Calculated properties

[r2SCAN+rVV10] orthorhombic SrPb3S4 (Cmmm, No. 65): calculated widest gap near the Fermi level = 0.966 eV, calculated gap between filled and empty levels = 0.966 eV
[DD-r2SCANH] beta-bismuth orthoniobate, Hf_Nb (site 2 of 2), 1 in 4: calculated widest gap near the Fermi level = 2.548 eV, calculated gap between filled and empty levels = 1.149 eV, net spin moment of the cell = 1 μB, largest spin moment on one atom = 0.207 μB; vs lab value: undoped BiNbO4 (P-1): band gap = 3.36 eV (powder, diffuse reflectance)
[PET-MAD-S 1.6 (machine-learned potential)] trigonal Hf3Zr5N8 (P3m1, No. 156): bulk modulus = 230 GPa
[TM] InGeS3, 2D sheet: ionization energy = 6.36 eV
[GGA-PBEsol] Hf4VC5 (I4/mmm), (001) surface, 11.2 Å film: density of states within about 0.2 eV of the Fermi level = 0.276 states/eV per atom
[GGA-PBEsol] D03 Fe3Ge: lattice constant a = 5.635 Å, density = 8.918 g/cm³, mean distance to the nearest neighbour = 2.440 Å, mean distance from Ge to its 8 nearest neighbours = 2.440 Å; vs lab value: Fe3Ge (Fm-3m): a = 5.77 Å (nanostructure, HAADF-STEM)
[vdW-DF3-opt1] hexagonal Ti4AuInN2 (P-6m2, No. 187), Ti_Au[0], 32-atom cell: density of states within about 0.4 eV of the Fermi level = 0.664 states/eV per atom
[GGA-PBEsol] trigonal SrMg2Sb2O8 (P-3, No. 147): electron effective mass = 0.46 electron masses
[BEEF-vdW] AlP3, (10-11) thin film, about 10 Å thick: calculated band gap = 0.65 eV
[r²SCAN] Rh2Co3Ni (P3m1), (11-20) surface, 5.1 Å film: density of states within about 0.2 eV of the Fermi level = 0.938 states/eV per atom, spin polarisation near the Fermi level = -60.73 %, largest spin moment on one atom = 2.158 μB
[PBEsol+DMFT] rhombohedral Ti3In2 (R-3m, No. 166): largest lasting moment of a d shell in the paramagnet = 0.437 μB, largest instantaneous moment of a d shell = 1.712 μB, mass enhancement of the quasiparticles = 1.388
[r²SCAN] tetragonal HfNbRh6 (P4/mmm, No. 123), V_Rh[0] (site 2 of 2), 32-atom cell: density of states within about 0.4 eV of the Fermi level = 0.768 states/eV per atom
[MS-B86bl] tetragonal Ga4PAs2Sb (P-4m2, No. 115), V_Ga[0] (next to 2 As and 2 Sb), 32-atom cell (remark: doubtful: the cell isn't fully relaxed): calculated gap between filled and empty levels = 0.000 eV
[HSE] monoclinic YScTa2O8 (P2, No. 3): formation energy = -3.39 eV per atom
[HSE] Ca3RhGa3Ge2 (P-62m): density of states within about 0.2 eV of the Fermi level = 0.506 states/eV per atom
[optPBE-vdW] LiNbO3-type ZnTiO3 (R3c): elastic constant C44 = 58.13 GPa, Poisson's ratio (Hill average) = 0.322, longitudinal speed of sound in a polycrystal = 7.169 km/s, transverse speed of sound in a polycrystal = 3.675 km/s, elastic Debye temperature = 556.5 K
[GGA-PBEsol] θ-aluminum(III) oxide, H_O (site 1 of 3), 2.78% H: net spin moment of the cell = 1 μB, largest spin moment on one atom = 0.100 μB
[LDA] PbMn2Br6 (C2/m), sheet, 2 layers: electron affinity = 4.52 eV
[r²SCAN] tetragonal TaPd6Te (P4/mmm, No. 123), Pt_Pd (next to 8 Pd and 4 Ta), 1 in 24: lattice constant a = 3.967 Å, lattice constant c = 8.221 Å, mean distance from the doped site to its 12 nearest neighbours = 2.759 Å, change in volume per atom = 0.103 %
[r²SCAN] MAX-phase Ta2GaC, Zn_Ga, 1 in 8: density of states within about 0.4 eV of the Fermi level = 0.335 states/eV per atom
[GGA-PBEsol] tetragonal triiron tetraoxide (Fe3O4) (I4_1/amd, No. 141), Sb_Fe (6-fold site), 1 in 12 (remark: doubtful: the cells may be in different spin or electronic states, so their differences needn't come from the stated change): density of states within about 0.4 eV of the Fermi level = 0.789 states/eV per atom, spin polarisation near the Fermi level = -57.28 %, net spin moment of the cell = 48.98 μB, largest spin moment on one atom = 3.788 μB
[r2SCAN+D3(BJ)] trigonal RbLiGeF6 (P312, No. 149): formation energy = -2.99 eV per atom
[HSE] Be2Zn4SeTe5 (Cm), Al substituting for Zn (site 4 of 4), 1 in 12: calculated widest gap near the Fermi level = 2.256 eV, calculated gap between filled and empty levels = 0.000 eV
[v2-sregTM] tetragonal MgPd4Zn2Ga (P4/mmm, No. 123): density of states within about 0.4 eV of the Fermi level = 0.308 states/eV per atom